BaPbTi2O6 (barium lead titanium oxide) in R3m by hybrid DFT (HSE06) => calculated band gap 3.73 eV
FePS in P21/c by hybrid DFT (HSE06) => calculated band gap 1.19 eV [observed: band gap = 0.25 eV (arsenopyrite type, ceramic, thermal gap, from data above 500 K, resistivity versus temperature)]
Na4Ga3N3 (sodium gallium nitride) in P3m1 by DFT (r2SCAN) => calculated band gap 0.00 eV
NaLaCd2O4 in P2/m by hybrid DFT (HSE06) => calculated band gap 3.09 eV
lithium niobate-type MgTiO3 by GW (G0W0@r2SCAN) => calculated band gap 5.68 eV [observed: MgTiO3 (geikielite, R-3): band gap = 3.7 eV]
Lu2CI2 in P-3m1 by hybrid DFT (HSE06) => calculated band gap 1.06 eV
SrAg2Sn2Te4 (strontium silver tin telluride) in R-3m by hybrid DFT (HSE06) => calculated band gap 1.24 eV
Bi12SnO20 (bismuth tin oxide) in I23 by an optimally tuned hybrid with spin-orbit coupling => calculated band gap 3.41 eV [observed: band gap = 2.86 eV (powder, 295 K, diffuse reflectance)]